Computed values

Task: estimate the EAM (force field) result for ordered W₀.₅Mo₀.₅Co₃ (space group P6̄m2) (+3% uniaxial strain along [11-20]).
Answer: energy relative to the unstrained cell -54.42 meV/atom and uniaxial stress, positive in tension -7.428 GPa

Q: What does DFT-LDA give for LaSb₅O₁₂ (space group R3̄m) (+0.5% biaxial strain in the (0001) plane)?
A: The mean electron mass is 1.22 electron masses.

Q: What does TPSS give for KLaTi₂O₆ (space group P4/mmm) (+3.6% shear strain between [100] and [001])?
A: The mean electron mass is 0.62 electron masses.

Task: estimate the GGA-PBE result for Zr₄ZnGeC₂ (space group P6̄m2) (+2.4% uniaxial strain along [11-20]).
Answer: density of states within about 0.2 eV of the Fermi level 0.553 states/eV per atom, energy relative to the unstrained cell 4.849 meV/atom and uniaxial stress, positive in tension 4.256 GPa

Task: estimate the EAM (force field) result for Pt₂NiAg₂Cu₇ (space group Pmmm) (at 4 GPa).
Answer: volume 12.5 Å³ per atom

Q: What does HSE06 hybrid DFT give for a 2D form of ZrSnS₂Se₂ (remark: doubtful: the step to a band edge, which was taken from another method's bands, may not hold here)?
A: The calculated band gap is 0.19 eV.

Task: estimate the PW91 result for CoPt₂Si₆ (space group I4/mmm).
Answer: density of states within about 0.2 eV of the Fermi level 0.167 states/eV per atom

Task: estimate the GFN1-xTB (tight binding) result for In₄PAs₂Sb (space group R3m) (+1% biaxial strain in the (0001) plane).
Answer: energy relative to the unstrained cell 1.395 meV/atom and mean in-plane stress, positive in tension 0.782 GPa

Q: What does AM05 give for PdCo (space group R3̄m) (-1.5% biaxial strain in the (0001) plane) (remark: not the ground state)?
A: The density of states within about 0.4 eV of the Fermi level is 1.470 states/eV per atom and the largest spin moment on one atom is 1.910 μB.
Experimentally, unstrained PdCo (phase not stated) has an ordered moment of 1.97 μB (for Co, neutron diffraction).

Task: estimate the HSE06@PBE result for Li₂PdH₄ (space group I4/mmm) (+3% biaxial strain in the (001) plane, other dimensions held).
Answer: calculated smallest direct gap 3.301 eV

Q: What does Stillinger-Weber (force field) give for CdZnSe2 (space group R3m) (+1% biaxial strain in the (0001) plane)?
A: The energy relative to the unstrained cell is 2.024 meV/atom and the mean in-plane stress, positive in tension is 1.277 GPa.

Task: estimate the MS2 result for face-centered cubic Ir (at 10 GPa).
Answer: volume 13.6 Å³ per atom
As measured, Ir (Fm-3m) at ambient pressure has a volume of 14.15 Å³/atom (diffraction).